DFT results

crystal	space group	system	expt.	theory	remark	result
Ca3In2As4	Pnnm	-	-	r2SCAN+rVV10	-	cell volume per atom 25.5 Å³ per atom
defect chalcopyrite HgAl₂Se₄	I4̄	-	-	DFT-r2SCAN	-	high-frequency dielectric constant 6.37; min. optical phonon freq. (Γ point) 50 cm^-1; highest optical phonon frequency for q → 0 including the nonanalytic term 392 cm^-1; dielectric factor 1/ε∞ − 1/ε0 in the Fröhlich coupling 0.0658
MoOBr4	I4	-	-	r2SCAN+D4	-	enthalpy of formation -0.92 eV per atom
YAl₂Si₂	P3̄m1	-	-	DFT-PBEsol	-	ρ_el-ph (T = 300 K, lowest-resistivity direction) 10.06 μΩ-cm; resistivity anisotropy ρ_max/ρ_min 9.36; electron-phonon resistivity at 77 K in the Ziman approximation 1.82 μΩ-cm; phonon-limited (1/ρ)(dρ/dT) at T = 300 K 0.39 % per K; Drude relaxation time at 300 K 15.6 fs; plasma frequency (PBEsol) 4.68 eV
NaVO₃	Pc	-	-	DFT-r2SCAN	-	electronic dielectric permittivity ε_el (r2SCAN meta-GGA) 5.20
Mg2Rh2BeZn	P4/mmm	-	-	DFT-r2SCAN	-	ρ_calc 6.43 g/cm^3; ΔE vs. competing phases 150 meV/atom; D(E_F) 0.35 per eV per atom
CaRe₂P₂	I4/mmm	-	-	DFT-r2SCAN	-	cell volume per atom 16.7 Å³ per atom
Sn₂SeS	Pmn2₁	-	-	rev-vdW-DF2	-	magnetization M 0.00 μB/atom
LaBeB	P-6m2	-	-	DFT-r2SCAN	-	enthalpy of formation 0.01 eV per atom
In₂(BF₄)F	P1̄	-	-	G0W0 with the Bethe-Salpeter equation (from r2SCAN)	-	lowest direct exciton energy (G0W0+BSE) 4.29 eV; theoretical excitonic binding energy entering the optical bandgap 0.78 eV
rock salt CdTe	-	-	-	r2SCAN+rVV10	-	magnetization M 0.00 μB/atom
Li₂MgH₄	Fd3̄m	temperature: 600, bands: hse06, carriers: holes, doping: 21	-	perturbation theory (r2SCAN)	-	ion-clamped dielectric constant passed to AMSET 3.6
HfBi	P4/nmm	-	-	DFT-PBEsol	-	cell volume per atom 24.7 Å³ per atom
KZnSn	P4/nmm	-	-	DFT-r2SCAN	-	ρ_calc 4.20 g/cm^3; ΔE vs. competing phases 122 meV/atom; cohesive energy 2.01 eV per atom; D(E_F) 0.50 per eV per atom
CsTiBO4	Imm2	-	-	DFT-HSE06	-	theoretical E_g 4.96 eV
TbSc₄S₅	I4/m	-	-	the Hubbard-I limit (on PBEsol, with multiplets scaled to measurement)	-	f-ion oxidation state (Hubbard-I) 3; energy to transfer an electron from the valence band to the f shell (Hubbard-I) 2.5 eV
HgCdS₂	R3̄m	-	-	r2SCAN, of the electrons alone, at long wavelengths	-	birefringence δ 0.746; RI 2.478
WTeBr₄	I4	-	-	r2SCAN+D4	-	cell volume per atom 34.0 Å³ per atom
Mg₂Ga₂Al	Fdd2	-	-	DFT-r2SCAN	-	enthalpy of formation -0.07 eV per atom
BaAl2O(BO3)2	R32	-	-	DFT-PBEsol	-	static k value 6.0
LaLuN₂	R3̄m	-	-	r2SCAN, of the electrons alone, at long wavelengths	-	birefringence δ 0.137; RI 3.552
Li₃CuS₂	P4̄m2	temperature: 300, doping: 19	-	DFT-r2SCAN	-	Fermi surface complexity factor at a hole concentration of 10¹⁹ cm⁻³ and 300 K 2.4; maximum p-type power factor at 300 K (τ = 10 fs) 14.2 μW/(cm K²); peak thermoelectric power factor (PF) for holes along the most favourable axis at 300 K with a constant relaxation time of 10 fs 16.7 μW/(cm K²); p-type PF_best/PF_worst at 300 K and the optimal doping for the best axis 1.8
BaMgZnSn2	P4/nmm	wavelength: 633, thickness: 10	-	r2SCAN+rVV10, for the best-conducting or the mean polarisation	above a zero of ε1 at 1.26 eV that is too damped to count	first plasmon energy E_p (best-conducting or mean polarisation) 11.30 eV
Li₃NbO₄	P4̄3m	-	Li3NbO4 (I-43m): static permittivity 15.8 (polycrystal, microwave dielectric measurement)	DFT-r2SCAN	-	static k value 6.3
KNa2Bi	Fm-3m	-	-	DFT-r2SCAN	-	theoretical E_g 0.56 eV
MgGa₂	Cmcm	-	-	DFT-r2SCAN	-	ρ_calc 4.98 g/cm^3; ΔE vs. competing phases 97 meV/atom; cohesive energy 2.51 eV per atom; D(E_F) 0.33 per eV per atom
half-Heusler MgAuSn	F-43m	-	-	phonons alone in PBEsol, at 300 K	-	electronic mean free path ℓ at T = 300 K 17.0 nm
MoO₂F₂·H₂O	P2₁/m	-	-	DFT-r2SCAN	-	ρ_calc 2.84 g/cm^3; ΔE vs. competing phases -7 meV/atom; cohesive energy 4.49 eV per atom
Zn₁₂As₂S₁₅	Cm	-	-	r2SCAN+rVV10	-	enthalpy of formation -0.79 eV per atom
Sn₄As₃I	R3̄m	-	-	r2SCAN+rVV10	-	enthalpy of formation -0.11 eV per atom
MgCoNi₂B₂	P6₂22	-	-	a learned potential, quasi-harmonic to first order, on a structure that the potential relaxed and DFT didn't	-	MLIP-predicted c-axis CTE at 300 K 7.5 ×10⁻⁶ K⁻¹
BaIrAs	P6̄m2	-	-	DFT-r2SCAN	-	enthalpy of formation -0.75 eV per atom